Calculated properties

Calculations on sodium calcium tantalum oxide (NaCa2TaO5) [#71] with r²SCAN+D3(BJ)-ATM yield a calculated minimum vertical band gap of 3.797 eV.

With r²SCAN+D3(BJ)-ATM, we obtain for In4Al3P6As [#8] (using the In4Al3P6Sb cell parameters) a calculated minimum vertical band gap of 1.679 eV.

With TASK, we obtain for YTeH [#12] a calculated minimum vertical band gap of 1.198 eV.

Calculations on In3AlP3Sb [#8] with HISS yield a calculated minimum vertical band gap of 1.177 eV.

Calculations on ordered Si0.5Ge0.5 [#187] (+2.4% [0001]/[11-20] shear strain) with GFN1-xTB (tight binding) (remark: doubtful: the gap is so narrow that the bands may be crossed or inverted) yield a calculated minimum vertical band gap of 0.978 eV.

As measured, BeO (P63mc) has a band gap of 10.6 eV (wurtzite). Calculations on bromellite (BeO) with DFT (PBEsol) yield a calculated minimum vertical band gap of 7.469 eV.

With evGW0@r²SCAN, we obtain for NaH2N [P21/m] a calculated minimum vertical band gap of 5.073 eV.

With DFT (PBEsol), we obtain for ordered Sn0.25Si0.75 [#166] (remark: doubtful: the gap is so narrow that the bands may be crossed or inverted) a calculated minimum vertical band gap of 0.242 eV.

Calculations on MgGa2Se2Te2 [#5] ((100) plane strained biaxially by +2%) with DD-RSH-CAM yield a calculated minimum vertical band gap of 2.512 eV.

With hybrid DFT (HSE06), we obtain for barium tin oxide (BaSn2O3) [#15] (+2.25% [001]/[010] shear strain) a calculated minimum vertical band gap of 2.223 eV.

With DFT (PBEsol), we obtain for cesium silver fluoride (CsAgF2) [#166] a calculated minimum vertical band gap of 3.633 eV.

Calculations on Cs2HfCl4Br2 [#12] ((100) plane strained biaxially by +2%) with M11 yield a calculated minimum vertical band gap of 10.25 eV.